[r2SCAN] LiAuSb2 [C2/m]: computed energy gap = 0.00 eV
[rSCAN] Sc3ZnAl2 [P4/mmm], +1.5% biaxial strain in the (110) plane: computed energy gap = 0.00 eV
[HSE06] LaAuGa2 [R-3m], +3% biaxial strain in the (0001) plane, other dimensions held: computed energy gap = 0.00 eV
[HSE03] Sc3AsS2Se4 [Cm], +0.75% uniaxial strain along [010]: computed energy gap = 1.31 eV
[HSE06] In6WO12 [R-3], -1.5% biaxial strain in the (0001) plane: computed energy gap = 3.79 eV
[HSE06] MnGa2 [P4/mmm]: computed energy gap = 0.00 eV
[HSE06] RbNaLi2S2 [P4mm]: computed energy gap = 3.40 eV
[HSE12] tetragonal zirconia, +2% uniaxial strain along [001], other dimensions held: computed energy gap = 6.27 eV; vs experiment: unstrained ZrO2 (tetragonal, P42/nmc): band gap = 5.8 eV
[DD-RSH-CAM] cadmium telluride, -2% biaxial strain in the (110) plane: computed energy gap = 1.70 eV; vs experiment: unstrained CdTe (zincblende, F-43m): band gap = 1.43 eV (298 K)
[AM05] CsKAl2Pb2 [P4mm], on the lattice of CsKIn2Pb2: computed energy gap = 0.00 eV
[HSE06] gallium niobate [I-4], +1% uniaxial strain along [110]: computed energy gap = 6.56 eV
[HSE06] Ti2RhPtGa2 [P-6m2], +2.4% biaxial strain in the (0001) plane, other dimensions held: computed energy gap = 0.00 eV
[HSE06] LuHfZr2 [Cmmm], on the lattice of ScHfZr2: computed energy gap = 0.00 eV
[r²SCAN50] MgInAlO4 [R3m], -1% uniaxial strain along [0001]: computed energy gap = 7.77 eV
[HSE03] Ni2CuIn [P4/mmm]: computed energy gap = 0.00 eV
[r²SCAN+SOC] CaHfTiPt2 [I-4m2]: computed energy gap = 0.00 eV
[HSE06] MgCuF4 [P21/c] (remark: doubtful: two programs disagree under PBEsol): computed energy gap = 4.71 eV
[HSE06] ordered PbSe0.5Te0.5 [R-3m], +3% biaxial strain in the (0001) plane, other dimensions held: computed energy gap = 0.99 eV; vs experiment: unstrained PbSe0.5Te0.5 (alloy, Fm-3m): band gap = 0.3 eV (300 K, optical gap)
[PBEsol] Pb2MgS3 [P-3m1]: computed energy gap = 0.32 eV
[HLE17] InAl2P3 [Imm2], at 4 GPa: computed energy gap = 2.48 eV
[HSE06] SrAg6F8 [R-3], -3% uniaxial strain along [1-100]: computed energy gap = 2.25 eV
[PBEsol] BiSeO [I4/mmm], at 6 GPa: computed energy gap = 0.15 eV
[HSE12s] MoGaAs [P4/nmm], on the lattice of TaGaAs: computed energy gap = 0.00 eV
[EV93] BaSe2Te [Cc]: computed energy gap = 1.79 eV